Computed values

We ran AM05 on a (100) thin film of TaZrN (t ≈ 8 Å, outermost Zr atoms replaced with Al) and found that its work function is 4.0 eV. When cubic ordered AlSb₀.₂₅As₀.₇₅ (P4̄3m) is calculated with HSE (remark: doubtful: it includes the strain energy of another functional's geometry), the energy of mixing from AlAs and AlSb in the F-43m structure is 32.27 meV/atom. We ran GGA-PBEsol on orthorhombic ordered Hf₀.₇₅Zr₀.₂₅O₂ (Pmm2) and found that its theoretical widest gap near the Fermi level is 4.434 eV and its theoretical gap between filled and empty levels is 4.434 eV. When a (001) slab of orthorhombic ordered Zr₀.₂Ti₀.₈N (Immm) (film 7.6 angstroms in thickness) is calculated with r²SCAN, the work function is 2.9 eV. When the (10-10) surface of Ge3Sn (P-3m1) (14.4 Å film, hydrogen-capped) is calculated with PBE+D3(BJ), the theoretical smallest direct gap is 0.165 eV. When a (112̄0) slab of rhombohedral Ga₂O₃ (R3̄) (film 10.2 angstroms in thickness) is calculated with RPBE, the electron affinity is 5.4 eV. Experiment gives Ga2O3 (C2/m) an electron affinity of 4 eV. When a neutral O monovacancy (VO) (site 1 of 4) in monoclinic LaYNb₂O₈ (C2) (24-atom simulation cell) is calculated with GGA-PBEsol, the mean outward shift of the defect site's first shell of neighbours is 0.028 Å and the largest shift of a host atom is 0.184 Å. When Zn at the Ga position (ZnGa) in CuAu-I-type GaSb₀.₅As₀.₅ (1 in every 16 substituted) is calculated with GGA-PBE (remark: doubtful), the substitution energy is 0.3 eV. When orthorhombic TiW₂NbO₈ (Pmmm) is calculated with PBE+U, the density of states within about 0.4 eV of the Fermi level is 0.473 states/eV per atom. When a (100) slab of orthorhombic B₃N₂P (Imm2) (film 4.1 angstroms in thickness) is calculated with HSE06@PBE, the electron affinity is 5.6 eV. We ran GGA-PBE on hexagonal RhCu (P6̄m2) (remark: without LO-TO splitting) and found that its highest zone-center phonon frequency is 247 cm-1. When a (010) slab of monoclinic PtNiGe₂ (P2₁/c) (film 5.9 angstroms in thickness) is calculated with r²SCAN, the work function is 4.9 eV. When cubic SiC₂N₄ (Pn3̄m) is calculated with GGA-PBE, the mean electronic relative permittivity is 2.590, the long-wavelength refractive index (mean over directions) is 1.609 and the birefringence (extraordinary less ordinary index) is 0.000. When WPtS3Te (P3m1) is calculated with rev-vdW-DF2, the density of states within about 0.4 eV of the Fermi level is 0.451 states/eV per atom. We ran MS2 on a (100) slab of orthorhombic FeTeSe (Pmn2₁) (film 9.4 angstroms in thickness) (remark: doubtful: it includes the strain energy of another functional's geometry) and found that its surface energy is 1.2 J/m2. When Sb substituting for Si (site 2 of 2) in ScSi2TaO8 (I-4m2) (1 in 6) is calculated with GGA-PBEsol, the net spin moment of the cell is 1 μB and the largest spin moment on one atom is 0.127 μB. We ran r²SCAN on orthorhombic ordered W₀.₆Mo₀.₄ (Fmmm) and found that its lattice constant a is 3.160 Å, its lattice constant b is 4.485 Å and its lattice constant c is 22.31 Å. We ran GGA-PBE on orthorhombic Ta₂WSi₆ (C222) (remark: without LO-TO splitting) and found that its highest zone-center phonon frequency is 418 cm-1. When a neutral Ge vacancy in WGeSi (I4mm) (27-atom cell) is calculated with GGA-PBE, the density of states within about 0.4 eV of the Fermi level is 0.344 states/eV per atom. When the (010) surface of Pb2SnS2Se (Cm) (8.5 Å film) is calculated with r²SCAN, the electron affinity is 3.3 eV. When the (100) surface of ε-Ti2N (P42/mnm) (12.4 Å film) is calculated with GGA-PBE, the mean distance to the nearest neighbour is 2.059 Å, the distance between the film's outermost nuclei is 11.38 Å and the shortest distance between two atoms is 1.978 Å. When tetragonal ZnAlGaSe₄ (I4̄) is calculated with GGA-PBE, the mean electron effective mass is 0.16 m_e. When Hf at the Zr position (HfZr) in monoclinic ZrAl₃ (C2/m) (1 in every 8 substituted) is calculated with GGA-PBE (remark: doubtful: it includes the strain energy of another functional's geometry), the substitution energy is 0.4 eV. When a sheet of SnPtS2Se2 (C2/m) (1 layer) is calculated with PBE+D3(BJ), the cleavage energy is 0.4 J/m2. When tetragonal BaS₃ (P4̄2₁m) is calculated with GGA-PBEsol, the volume is 24 Å³/atom. When BaS3 (P21212) is measured, the volume is 24.16 Å³/atom (diffraction). When zincblende InP (F4̄3m) is calculated with PBE+D3(BJ) (remark: doubtful: it includes the strain energy of another functional's geometry), the formation energy is -0.2 eV/atom. In experiments on it, the formation enthalpy is -88.7 kJ/mol (298 K). When 1T-TaS₂ (P3̄m1) is calculated with GGA-PBE, the density of states within about 0.2 eV of the Fermi level is 0.469 states/eV per atom and the mean Fermi velocity is 5.558 10⁵ m/s. We ran PBE+D3(BJ) on In at the W position (InW) (site 1 of 4) in trigonal ordered WS₀.₂₅Se₁.₇₅ (P3m1) (1 in every 12 substituted) and found that its lattice constant a is 3.301 Å, its lattice constant c is 25.40 Å, its mean distance from the doped site to its 6 nearest neighbours is 2.722 Å and its change in volume per atom is 2.202 %. When a 2D form of ZrPt₂Se₂S₄ is calculated with HSE06@PBE, the electron affinity is 4.5 eV. We ran TPSS on rhombohedral Hf₈C₅ (R3̄m) and found that its formation energy is -0.9 eV/atom. When monoclinic ordered CdS₀.₅Te₀.₂₅Se₀.₂₅ (Pm) is calculated with DFT-LDA, the bulk modulus is 57 GPa. When monoclinic GeSiCSn (Cm) is calculated with DFT-LDA, the density of states within about 0.4 eV of the Fermi level is 0.136 states/eV per atom.